[HSE06] rock-salt PbTe: calculated band gap = 1.15 eV [experimental value: band gap = 0.3 eV (approximate)]
[r2SCAN] Er3MgHg4 [Im-3m]: room-temperature resistivity = 31.7 micro-ohm cm
[HSE06] GaAl3O6 [Ia-3]: HSE06 maximum zone-center phonon frequency without the non-analytical term correction = 804 cm-1, HSE06 I_IR of the most intense line = 3631 km/mol per formula unit, total IR intensity per unit volume (HSE06) = 86.54 km/mol per Å³, relative contribution of the most intense peak to the total infrared intensity at the HSE06 level = 46 %, frequency ω of the mode with the highest IR intensity at the HSE06 level = 515 cm-1
[r2SCAN+rVV10] SrO2 [Pa-3]: average volume per atom = 15.7 Å3/atom [experimental value: SrO2 (I4/mmm): volume = 13.76 Å³/atom (diffraction)]
[r2SCAN] Hf6InSb [Pm-3]: theoretical density = 12.60 g/cm^3, decomposition energy ΔE_d (compound minus competing phases) = 92 meV per atom, cohesive energy per atom = 5.61 eV/atom, DOS at E_F = 1.06 per eV per atom
[r2SCAN+U] CoMn2O3 [P42/mmc]: maximum local moment m_max = 4.00 μB, μ_0M_s = 0.00 T, energy gain of the FM state over the most stable alternative spin configuration = -108 meV per magnetic atom
[r2SCAN with spin-orbit coupling] ThOs2P2 [Pnma]: r²SCAN bandgap E_g with SOC = 0.30 eV
[r2SCAN] NaSc3O3N [Pm-3m]: magnetic moment = 0.00 μ_B/atom